At the DFT-PBE level, orthorhombic LuFeO3 (space group Pnma) shows a volume per atom of 11 Å³/atom. When it is measured, the volume is 10.94 Å³/atom (diffraction).
According to DFT-HSE06, NiCr2O4 (space group Fd-3m, cubic) has a volume per atom of 10 Å³/atom. When it is measured, the volume is 10.24 Å³/atom (302 K, diffraction).
According to optB88-vdW, tetragonal CsPb2Br5 (space group I4/mcm) has a volume per atom of 34 Å³/atom.
According to DFT-r2SCAN, Ru2VGe (space group Fm-3m, cubic) has a volume per atom of 13 Å³/atom.